Calculated properties

Q: What does HISS give for K3Sc3Se2STe3 [Cm] (+0.8% uniaxial strain along [100])?
A: The calculated E_g^dir is 2.748 eV.

Q: What does LAK give for Ge2 Nb2 O7 [C2/m] (remark: doubtful: it includes the strain energy of another functional's geometry)?
A: The ΔE_f is -2.30 eV per atom.

Q: What does SevenNet-l3i5 (machine-learned potential) give for Al1 Fe2 Zr2 [Immm] (+1.5% uniaxial strain along [100])?
A: The ΔE vs. the undeformed cell is 1.241 meV/atom and the uniaxial stress (tension positive) is 1.676 GPa.

Q: What does r²SCAN+rVV10 give for O2 Pb1 Sr1 [Pmc21] (remark: doubtful: the cell and its end members may not have kept one structure)?
A: The excess enthalpy over a mechanical mixture of Pbcm PbO and Pbcm SrO is 21.10 meV/atom.

Task: estimate the hybrid DFT (HSE06) result for Cl4 K1 Rb1 Ru1 Se2 [I-4m2].
Answer: calculated E_g^dir 0.969 eV

Task: estimate the hybrid DFT (HSE06) result for Ba1 Bi1 O6 Sn1 Ta1 [Cm] (remark: without LO-TO splitting).
Answer: top zone-centre optical mode 794 cm-1

Q: What does B3LYP give for O8 Si3 Sn1 [Pmmm]?
A: The calculated VBM–CBM gap is 5.47 eV.

Task: estimate the DFT (r2SCAN) result for GaAl2Sb3 [I-4m2].
Answer: wavenumber of the lowest-lying optical phonon at the Brillouin zone centre (negative if imaginary) 63.06 cm-1, mean phonon thermal conductivity κ_ph at a temperature of 300 K 40.53 W/(m K), lattice contribution to the thermal conductivity normal to the c axis at room temperature 42.65 W/(m K) and directionally averaged lattice thermal conductivity at room temperature without isotope scattering 41.45 W/(m K)

Q: What does DFT (PBEsol) give for Be3 Hg5 S6 Se2 [P3m1]?
A: The ΔE_f is -0.37 eV per atom.

Q: What does hybrid DFT (HSE06) give for Au1 C1 Mn1 Sc2 [P4/mmm] (at 2 GPa) (remark: not the ground state)?
A: The calculated VBM–CBM gap is 0.00 eV.

Q: What does DFT-LDA give for TaCu2Zn3 [P4/mmm]?
A: The calculated VBM–CBM gap is 0.00 eV.

Q: What does DFT-LDA give for B2 Bi1 Fe1 O6 [R-3] (on the lattice of YFeB2O6)?
A: The magnetization M is 0.50 μB/atom.

Q: What does r²SCAN+SOC give for LaAg3Ga [Cm] (remark: doubtful: it relaxed to a cell whose proportions differ from the given one's by over 8%)?
A: The mean density of states in a window of roughly ±0.2 eV centred on E_F is 0.408 states/eV per atom.

Task: estimate the hybrid DFT (HSE06) result for Al3 As4 In2 Sb1 [Cm].
Answer: ΔE_f -0.45 eV per atom

Task: estimate the hybrid DFT (HSE06) result for Cd1 Se2 Sn1 [P4/mmm] (on the lattice of PbSnSe2).
Answer: mean density of states in a window of roughly ±0.2 eV centred on E_F 0.135 states/eV per atom

Q: What does HSE06+D3(BJ) give for silver tetrachloroaurate (AgAuCl4) [C2/c] (+2% biaxial strain in the (001) plane, other dimensions held)?
A: The wavenumber of the lowest-lying optical phonon at the Brillouin zone centre (negative if imaginary) is 25.25 cm-1.

Q: What does hybrid DFT (HSE06) give for dititanium nitride (Ti2N) [P63/mmc]?
A: The ΔE_f is -0.95 eV per atom.
In experiments on Ti2N (P42/mnm), the formation enthalpy is -397.4 kJ/mol (handbook value quoted as experimental).

Q: What does hybrid DFT (HSE06) give for Al2STe2 [Imm2]?
A: The ΔE_f is -0.75 eV per atom.

Task: estimate the PET-OMat-S (machine-learned potential) result for As8 Ge4 Mg1 Zn3 [P1].
Answer: ΔE_f -0.17 eV per atom

Q: What does hybrid DFT (HSE06) give for RbK2Br3 [P-3m1]?
A: The calculated VBM–CBM gap is 5.47 eV.

Task: estimate the hybrid DFT (HSE06) result for Cs2 Pb1 S3 Se1 Th1 [Pm].
Answer: elastic Debye temperature θ_D 194.8 K

Q: What does DFT-LDA give for Cs1 O2 Tl1 [R-3m]?
A: The volume per atom is 17.3 Å^3/atom.

Q: What does DFT (PBEsol) give for In2 Pd1 [P4/mmm] (remark: without LO-TO splitting)?
A: The top zone-centre optical mode is 176 cm-1.

Task: estimate the TM result for c-boron monophosphide.
Answer: ΔE_f -0.40 eV per atom
Experiment gives it a formation enthalpy of -115 kJ/mol (give or take 0.024, from β-rhombohedral boron and white phosphorus, at 298 K, by fluorine combustion calorimetry).

Task: estimate the DFT (PBEsol) result for Au1 Sb1 Sn1 [P3m1] (at 3 GPa) (remark: without LO-TO splitting).
Answer: top zone-centre optical mode 136 cm-1

Q: What does PET-OMAD-S (machine-learned potential) give for In1 Mg1 Sc2 [Fm-3m]?
A: The B_0 is 59 GPa.

Task: estimate the PET-OMat-S (machine-learned potential) result for Cu1 Ga1 Ni2 [P4/mmm] (on the lattice of Pt2CuGa).
Answer: wavenumber of the lowest-lying optical phonon at the Brillouin zone centre (negative if imaginary) 85.01 cm-1

Task: estimate the rev-vdW-DF2 result for 1T-stannic selenide (+2% uniaxial strain along [0001], other dimensions held).
Answer: ΔE vs. the undeformed cell 0.773 meV/atom and uniaxial stress (tension positive) 0.498 GPa

Q: What does DFT (r2SCAN) give for Mg2 O5 Zn3 [I-4m2] (-3% biaxial strain in the (001) plane)?
A: The volume per atom is 11.6 Å^3/atom.

Task: estimate the BEEF-vdW result for Cu7 Ge1 [Fm-3m].
Answer: ΔE_f 0.01 eV per atom

Q: What does MACE-MPA-0 (machine-learned potential) give for YAu2AgGa2 [P-3m1] (remark: without LO-TO splitting)?
A: The top zone-centre optical mode is 167 cm-1.

Q: What does PET-OMat-S (machine-learned potential) give for Mo5 Ta3 [Im-3m]?
A: The speed of sound (longitudinal, polycrystalline) is 5.098 km/s, the transverse elastic wave velocity in the polycrystal is 2.455 km/s and the elastic Debye temperature θ_D is 322.2 K.